Calculated properties

AlMoCo6 (P-6m2), -1.6% isotropic strain within the (11-20) plane / SevenNet-l3i5 (machine-learned potential) / strain energy E_s: 4.858 meV/atom / average in-plane normal stress (+ tensile, − compressive): -4.187 GPa
Ge2SiN4 (P21/m), -0.8% biaxial strain in the (010) plane / PBE (remark: doubtful) / strain energy E_s: 2.454 meV/atom
BaZrPb2O7 (Imma) / PBEsol / m_e*: 0.26 m0
WAl5 (P6322) / MACE-MPA-0 (machine-learned potential) / formation energy per atom: -0.15 eV per atom
InB3Sb4 (R3m) / PET-OMAD-S (machine-learned potential) / bulk modulus B_0: 65 GPa
CsCl-type cesium hydride / LDA (remark: doubtful) / reciprocal of the direction-averaged inverse hole effective mass: 0.350 m0
SrAl2HfO6 (P4/mmm), under 3 GPa pressure / PBE / V/N: 10.2 Å³ per atom
lead selenide, isolated sheet, in-plane strain: +1%, biaxial / LAK / m_e*: 0.15 m0
Li5SbO5 (C2/m) / SevenNet-l3i5 (machine-learned potential) (remark: without LO-TO splitting) / highest-frequency Γ mode without LO–TO splitting: 674 cm^-1
GeSi2N4 (P21/m), uniaxial strain ∥ [001]: +0.8% / GFN1-xTB (tight binding) / reciprocal of the direction-averaged inverse hole effective mass: 2.126 m0 / strain energy E_s: 0.496 meV/atom / uniaxial tensile stress (negative in compression): 1.684 GPa
HfSnO4 (Cmmm), -0.8% isotropic strain within the (100) plane / AM05 (remark: doubtful) / reciprocal of the direction-averaged inverse hole effective mass: 1.708 m0
La2VAlO6 (P4/mmm) / PBEsol / DOS within ~0.2 eV of E_F: 0.213 states/eV per atom / DOS spin polarization near E_F: 70.79 %
WSe2, sheet, +4% biaxial strain in its plane / GFN1-xTB (tight binding) / lowest optical-branch frequency at the BZ center (negative for an imaginary mode): 171.6 cm^-1
hexagonal close-packed nickel / PBEsol / DOS within ~0.2 eV of E_F: 1.960 states/eV per atom / average electron speed at the Fermi level: 2.183 10⁵ m/s / DOS spin polarization near E_F: -83.32 % / largest on-site spin moment: 0.686 μ_B / structural energy difference ΔE relative to the fcc phase: 26.91 meV/atom; vs experiment: Ni (Fm-3m): ordered moment 0.6 μB (for Ni, reduced to saturation at 0 K)
tantalum diboride (P63/mmc) / MACE-MPA-0 (machine-learned potential) (remark: without LO-TO splitting) / highest-frequency Γ mode without LO–TO splitting: 805 cm^-1
4H-ZnS (P63mc) / HSE06 / computed lowest direct band-gap energy E_dir: 3.194 eV; vs experiment: band gap 3.85 eV (4H)
Fe5Cu3 (I4/mmm) / MACE-MPA-0 (machine-learned potential) / bulk modulus B_0: 157 GPa
MgZnSe2 (R3m) / PBEsol / Hill-averaged shear modulus G_H: 19.94 GPa / Hill Young's modulus E_H: 53.41 GPa / single-crystal elastic constant C11: 87.78 GPa / single-crystal elastic constant C12: 40.85 GPa / single-crystal elastic constant C13: 35.93 GPa
InGa2AlSb4 (R3m) / PBE / V/N: 31.7 Å³ per atom
perovskite cesium cadmium fluoride, +1% isotropic strain within the (111) plane / r2SCAN / V/N: 18.3 Å³ per atom
MoSiC2 (P3m1), +2% isotropic strain within the (10-10) plane / r2SCAN / V/N: 11.9 Å³ per atom
LiAg7O4 (R-3m) / r2SCAN / density: 6.676 g cm⁻³ / avg. NN distance r_NN: 1.995 Å / unit cell dimension a: 6.768 Å / c-axis lattice parameter: 15.54 Å / mean distance between the lithium site and the 2 closest atoms: 1.814 Å
tetragonal zirconium oxysulfide (P4/nmm), uniaxial strain ∥ [110]: +3% / r2SCAN / m_e*: 0.45 m0
Cu4OS (P-43m) / PBEsol / formation energy per atom: -0.21 eV per atom